DFT results

HfZrSn2S8 (I-4m2)
functional: rev-vdW-DF2
electron effective mass m*: 0.15 m_0

BaLaIr2Ge6 (Amm2)
functional: optPBE-vdW
ΔE$_{f}$: -0.63 eV atom⁻¹

In$_{2}$Cu$_{3}$Ni (P$\bar{3}$m1, trigonal)
functional: DFT-PBEsol
near-Fermi-level density of states (DOS, window half-width ≈ 0.2 eV): 0.309 states/eV per atom

AuCaSrBa$_{2}$ (P4/mmm, tetragonal)
functional: DFT-PBEsol
lowest Γ-point phonon frequency excluding acoustic modes (imaginary reported as negative): 36.40 cm^-1
phonon contribution to the basal-plane electrical resistivity at 300 K: 39.10 μΩ-cm
phonon-limited resistivity along the c axis at 300 K: 39.27 μΩ-cm
electron-phonon coupling constant λ: 0.197
mean free path of electrons at 300 K: 10.08 nm

NbTi$_{3}$CN$_{3}$ (Pmm2, orthorhombic), in the Ti$_{3}$VCN$_{3}$ lattice
functional: DFT-HSE06
calculated bandgap energy: 0.00 eV

Ni$_{3}$Fe (P4/mmm, tetragonal)
functional: r2SCAN-L
remark: not the ground state
near-Fermi-level density of states (DOS, window half-width ≈ 0.4 eV): 1.119 states/eV per atom
spin polarization ratio near the Fermi energy: -17.84 %
largest local spin magnetic moment μ$_{spin}$: 3.050 μB
expt.: Fe0.25Ni0.75 (Pm-3m): ordered moment 3.1 μB (single crystal, for Fe, 300 K, atomically ordered, neutron scattering)

Al$_{2}$In$_{4}$AsSb$_{5}$ (P3m1, trigonal), (0001)-plane biaxial strain: +2%
functional: r2SCAN+D3(BJ)
remark: doubtful: the gap is so narrow that the bands may be crossed or inverted
calculated lowest direct bandgap: 0.082 eV

ordered Sn$_{0.5}$Si$_{0.5}$O$_{2}$ (P2/c, monoclinic)
functional: DFT (LDA)
calculated lowest direct bandgap: 2.689 eV

δ-WN (P-6m2), +5.4% shear strain between [1-100] and [11-20]
functional: DFT-r2SCAN
lowest Γ-point phonon frequency excluding acoustic modes (imaginary reported as negative): 435.3 cm^-1

CdCu$_{4}$Ca (F$\bar{4}$3m, cubic)
functional: DFT-HSE06
remark: without LO-TO splitting
top zone-centre optical mode: 226 cm^-1

NdHI$_{2}$ (P6$_{3}$/mmc, hexagonal)
functional: DFT (LDA)
total magnetic moment per atom: 0.75 μB/atom

Au5Ni (P4/mmm)
functional: WC
near-Fermi-level density of states (DOS, window half-width ≈ 0.2 eV): 0.469 states/eV per atom

AlGa$_{2}$InSb$_{4}$ (I$\bar{4}$, tetragonal), +2% uniaxial deformation along [110]
functional: DFT-HSE06
calculated lowest direct bandgap: 0.847 eV
energy difference ΔE with respect to the unstrained lattice: 2.994 meV per atom
axial stress under uniaxial loading (tensile positive): 1.562 GPa

NiCoNbSi$_{2}$ (I$\bar{4}$m2, tetragonal)
functional: DFT-PBEsol
volume per atom: 12.6 Å^3/atom

CaSnO3 (Cmcm)
functional: QSGW
calculated bandgap energy: 5.68 eV
expt.: CaSnO3 (perovskite, Pnma): optical gap 4.44 eV

Sn$_{2}$Pb$_{2}$SeS$_{2}$Te (Cm, monoclinic)
functional: MACE-MPA-0 (machine-learned potential)
highest Gamma-point phonon wavenumber of the calculated cell: 177.4 cm^-1
energy of mixing ΔE$_{mix}$ (reference states: Pb$_{2}$Sn$_{2}$S$_{3}$Te and Pb$_{2}$Sn$_{2}$Se$_{3}$Te, both in space group Cm): -0.308 meV per atom

TiBiS2 (P-6m2)
functional: DFT-r2SCAN
lowest Γ-point phonon frequency excluding acoustic modes (imaginary reported as negative): 46.12 cm^-1

CrB-type vanadium monoboride
functional: r2SCAN-L
volume per atom: 9.0 Å^3/atom
expt.: volume 9.16 Å³/atom (295 K, diffraction)

Nb$_{2}$Ag$_{4}$TlKS$_{8}$ (Pm, monoclinic)
functional: DFT-HSE06
remark: doubtful
directionally averaged hole effective mass (harmonic mean): 1.461 m_0

ZnHgCdMgO$_{4}$ (Cm, monoclinic)
functional: DFT-r2SCAN
calculated lowest direct bandgap: 0.210 eV

ordered Fe$_{3}$Sn$_{0.5}$Ge$_{0.5}$ (P4/mmm, tetragonal)
functional: DFT-PBEsol
compression modulus: 193 GPa

Ag4OBrI (I4mm)
functional: DFT-HSE06
volume per atom: 21.9 Å^3/atom

Zn$_{2}$HgMg$_{2}$Se$_{5}$ (R3m, rhombohedral)
functional: DFT-PBEsol
directionally averaged hole effective mass (harmonic mean): 0.257 m_0
G$_{VRH}$: 17.58 GPa
polycrystalline Young's modulus (Hill): 47.53 GPa
elastic stiffness constant C$_{11}$: 78.36 GPa
elastic stiffness constant C$_{12}$: 42.44 GPa

SbAuNiSn (P3m1, trigonal)
functional: DFT-r2SCAN
ΔE$_{f}$: -0.18 eV atom⁻¹

Al$_{2}$GaScN$_{4}$ (P3m1, trigonal)
functional: MACE-MPA-0 (machine-learned potential)
volume per atom: 11.9 Å^3/atom

Zn$_{2}$Ca$_{2}$Eu (Cmmm, orthorhombic)
functional: DFT-PBEsol
spin polarization ratio near the Fermi energy: 13.52 %
largest local spin magnetic moment μ$_{spin}$: 6.966 μB

ZrTa2Ga4 (I4/mmm)
functional: SCAN+rVV10
near-Fermi-level density of states (DOS, window half-width ≈ 0.2 eV): 0.217 states/eV per atom

Ir$_{2}$NbTiY (I$\bar{4}$m2, tetragonal)
functional: DFT-r2SCAN
near-Fermi-level density of states (DOS, window half-width ≈ 0.2 eV): 0.646 states/eV per atom
direction-averaged Drude plasma frequency: 3.731 eV
bare in-plane plasma frequency ω$_{p}$,ab: 3.900 eV
Drude plasma energy ħω_p along the c axis: 3.367 eV
product of resistivity and electron mean free path, averaged over directions: 14.48 10⁻¹⁶ Ω m²
basal-plane ρλ: 13.48 10⁻¹⁶ Ω m²

ordered Al$_{0.5}$In$_{0.25}$Ga$_{0.25}$ (P4/mmm, tetragonal)
functional: DFT (LDA)
ΔE$_{f}$: 0.11 eV atom⁻¹

Ti$_{3}$Y (Cmcm, orthorhombic)
functional: mBEEF
near-Fermi-level density of states (DOS, window half-width ≈ 0.2 eV): 0.930 states/eV per atom

Cd$_{2}$BaP$_{2}$ (P$\bar{3}$m1, trigonal)
functional: DFT-PBEsol
remark: doubtful
static ε$_{r}$: 23.0

ZnCaBr$_{2}$ (R$\bar{3}$m, rhombohedral)
functional: HISS
calculated lowest direct bandgap: 3.361 eV